DFT results

AuCu3-type ScPd3 was studied in PBEsol, where its cell parameter a equals 3.9422 Å. In the lab, it shows a = 3.969 Å (diffraction). Within PBEsol with spin–orbit coupling + Landauer transport, the bcc W(110) / C2/m CuAl(010) junction (listed from the bottom up, matched at 19:2 surface cells, strained by up to 0.4%, each crystal's close-packed rows turned from the last one's by 2°) (remark: the same calculation in r2SCAN missed its lab check on sharp joins of pure metals; an idealized interface) is found to have a RA product of 2.96 fΩ m², an average probability that an electron coming from the lower W is reflected of 70.0 %, a R̄ for electrons incident from the upper CuAl of 64.4 % and a Landauer conductance per unit area of 0.2270 ×10¹⁵ S/m². Te-site Si in free-standing 2H-MoTe2 single layer was studied in r²SCAN+rVV10 (remark: such values missed their lab check), where its (0/-1) acceptor level above the valence band equals 1.15 eV, its (0/-1) acceptor level below the conduction band equals 0.03 eV and its position of the 0/-1 defect transition level relative to E_vac equals -3.93 eV. The reaction C(CH3)3* → H* + CH2C(CH3)2(g) (β-hydride elimination; the group's β H atom goes to a surface Si atom that is two bonds from its site) at the two atoms of one dimer (Si-C(CH3)3 and Si-H) on Si(001)-(2×1), bare except at the reaction site (2.36 nm² cell) was studied in transition-state theory on RPBE//r²SCAN+rVV10 (remark: not checked against measurements; a state with two lone dangling bonds may have a lower, spin-polarized form), where its base-10 logarithm of the barrier-crossing rate constant in s⁻¹ at 400 °C equals 0.2, its base-10 logarithm of the barrier-crossing rate constant in s⁻¹ at 600 °C equals 3.2, its base-10 logarithm of the barrier-crossing rate constant in s⁻¹ at 800 °C equals 5.1 and its base-10 logarithm of the barrier-crossing rate constant in s⁻¹ at 1000 °C equals 6.5. Within rev-vdW-DF2, the elementary step CH3OH* → CH2OH* + H* on Cl-covered Rh(111) with 6.0 preadsorbed Cl atoms per nm² (1.01 nm² cell) (remark: not checked against measurements) is found to have a reaction energy relative to isolated adsorbed species, without coadsorbate interactions of 0.17 eV. The model's 25 Si atoms bonded to four O in the amorphous SiO2 in a stack of SiO2 on Si3N4 (model 2) was studied in PBEsol on HSE06 geometries (remark: atoms' shifts narrowly missed their lab check; one small model of the interface; the frozen core made Si's shifts 12% too large in test molecules; includes this model's interface dipole), where its mean Si 2p chemical shift (initial state) from the average binding energy in the bulk-like region of the amorphous Si3N4 equals 0.85 eV, its minimum Si 2p binding-energy shift in the initial-state approximation, referenced to the mean line inside the amorphous Si3N4 layer equals 0.45 eV and its Si 2p ΔBE_max (initial state, vs. a-Si3N4 interior mean) equals 1.26 eV. Within HSE06-D3//r²SCAN+rVV10, HBr on the aminated (001) surface of monoclinic HfO2, carrying 3.8 bridging NH2 and 3.8 bridging OH groups per nm² (coverage 0.95 per nm², intact) (remark: not checked against measurements; the surface is metastable, as it has a lower form; at best metastable, as a reacted form is lower in r2SCAN+rVV10) is found to have an adsorption energy (negative if bound) of -0.43 eV. vacancy-compensated Cd-doped Pca2₁ HfO2, Cd on 9.38% of cation sites and vacancies on 4.69% of O sites (stress-free, one quasi-random Hf29Cd3O61 cell) was studied in PBEsol (remark: not checked against measurements), where its a-axis lattice constant equals 5.209 Å, its b lattice parameter equals 5.041 Å and its c lattice parameter equals 5.078 Å. the (21-31) twin boundary in hcp Re was studied in r2SCAN, where its distance from the centre of the largest interstitial void to the nearest atomic nucleus equals 1.99 Å. Within r²SCAN + T-matrix and Boltzmann transport, interstitial Mg in C (Fd-3m) (neutral, 1e20 defects/cm³) (remark: this method missed its lab check) is found to have a phonon thermal conductivity at 200 K of 940 W/m-K, a phonon thermal conductivity at 400 K of 368 W/m-K and a phonon thermal conductivity at 600 K of 311 W/m-K. Within r²SCAN ΔSCF on r²SCAN+rVV10 geometries, a surface Ga atom (bonded to 4 O, and to Cl of the adsorbate; 1.0 Å below the adsorbate-free surface's top heavy atom) beside the adsorbed product of the step O-H* + TiCl4 → O-TiCl3* + HCl on amorphous InGaZnO4 with 6.9 OH per nm² (coverage 0.86 per nm²) (remark: its lab check passed, but had no case like this; one small patch, and a learned potential made the glass; the surface is metastable, as it has a lower form; the product may have lower forms) is found to have a ΔBE(Ga 2p3/2) vs. the substrate peak of 0.58 eV, a ΔBE_initial(Ga 2p3/2) vs. substrate peak of 0.28 eV and a final-state (screening) contribution to the Ga 2p3/2 binding energy shift from the substrate line of 0.30 eV. Within ωB97M-V//r²SCAN+rVV10, acetic acid adsorbed on bare α-quartz SiO2(0001), closed by siloxane bridges (coverage 0.70 per nm², intact) (remark: not checked against measurements) is found to have an adsorption energy (negative if bound) of -0.38 eV. a vacuum-separated Hf0.5Zr0.5O2 (011) slab containing 4 cation planes and constructed from the non-centrosymmetric orthorhombic structure (space group Pca2_1) (polar axis c, Hf and Zr in alternate planes, bare) was studied in r²SCAN on r²SCAN+rVV10 geometries (remark: not checked against measurements), where its parent bulk phase energy with the monoclinic (P21/c) bulk set to zero equals 54.6 meV per cation. Within PBEsol ΔSCF on r²SCAN+rVV10 geometries, AlN(0001) with 3/4 ML of F (1 ML = one per top-layer Al atom) (remark: its lab check passed, but had no case like this; the slab has an unscreened polarization field; its calibration, in a metal, may not carry over) is found to have an Al 2p3/2 binding energy (interior line, about 5 Å deep, referenced to the vacuum level, calibrated to one measured line) of 79.88 eV. Within HSE06, Pca21-phase HfO2 with Zr on 75% of cation sites, the Zr dopants taking adjacent cation planes normal to the polar phase's c axis in succession (stress-free, Zr24Hf8O64 cell) (remark: not checked against measurements) is found to have a Hill bulk modulus, BH of 213 GPa and a Hill-averaged shear modulus of 112 GPa. Within r²SCAN with HSE06 band edges, interstitial Cr (Cr_i) in β-silicon nitride (P63/m, No. 176) (remark: a lower state may be missing) is found to have a zero-phonon line for electron capture in charge state +2 of 3.99 eV, a Franck-Condon shift dFC for capture of an electron by a center of charge +2 of 0.90 eV, a ⟨ħω⟩ (e⁻ capture, initial q = +2) of 67 meV, a classical activation energy for non-radiative electron capture by a centre of charge +2 of 2.64 eV and a spectral width of the emission at T = 300 K (e⁻ capture, initial q = +2) of 0.63 eV.